DFT results

r²SCAN predicts that ScTiO3 [R-3c] has a volume of 11 Å^3/atom.

MACE-MPA-0 (machine-learned potential) predicts that calcium titanate-type Al<sub>2</sub>MgO<sub>4</sub> has a volume of 9 Å^3/atom. As measured, Al2MgO4 (Fd-3m) has a volume of 9.42 Å³/atom (diffraction).

PW91 gives CsVMo2O8 [P-3m1] a volume of 20 Å^3/atom. As measured, CsVMo2O8 (P-3m1) has a volume of 18.45 Å³/atom (diffraction).

GGA-PBEsol gives Pd3Au3Sn2 [P-6m2] a volume of 17 Å^3/atom.

DFT-LDA gives BiLiO<sub>2</sub> [P4mm] a volume of 13 Å^3/atom. Measurements on BiLiO2 (Ibam) find a volume of 14.51 Å³/atom (diffraction).

r2SCAN+rVV10 predicts that Ca<sub>3</sub>MnO<sub>4</sub> [P4/mmm] (remark: not the ground state) has a volume of 13 Å^3/atom.

GGA-PBE gives CdO<sub>3</sub>Sn [C2/m] (-2% biaxial strain in the (001) plane) a volume of 14 Å^3/atom.

MACE-MPA-0 (machine-learned potential) gives CrMn3O8 [C2/m] (+0.8% uniaxial strain along [001]) a volume of 10 Å^3/atom.

r²SCAN gives LaFeSi [P4/nmm] a volume of 20 Å^3/atom.

r²SCAN predicts that Ag<sub>2</sub>Cu<sub>3</sub>InSn<sub>2</sub> [Pm] (-1% biaxial strain in the (100) plane) has a volume of 18 Å^3/atom.

MACE-MPA-0 (machine-learned potential) gives Bi<sub>2</sub>FeMnO<sub>6</sub> [R3] (+2% biaxial strain in the (0001) plane) a volume of 13 Å^3/atom.

PET-OMat-S (machine-learned potential) gives D019 Mg<sub>0.25</sub>Cd<sub>0.75</sub> a volume of 22 Å^3/atom. Experimentally, MgCd3 (P63/mmc) has a volume of 21.22 Å³/atom (diffraction).

GFN1-xTB (tight binding) gives ordered Ga<sub>1.5</sub>Al<sub>0.5</sub>O<sub>3</sub> [Cm] (-1.5% uniaxial strain along [001]) a volume of 11 Å^3/atom.

RPBE predicts that IrNi<sub>2</sub>Pt<sub>2</sub>Si<sub>4</sub> [P3m1] has a volume of 15 Å^3/atom.

GGA-PBE predicts that KNaNb<sub>2</sub>O<sub>6</sub> [R3m] has a volume of 13 Å^3/atom.

rev-vdW-DF2 predicts that rocksalt NSc has a volume of 11 Å^3/atom. Measurements on it find a volume of 10.94 Å³/atom (diffraction).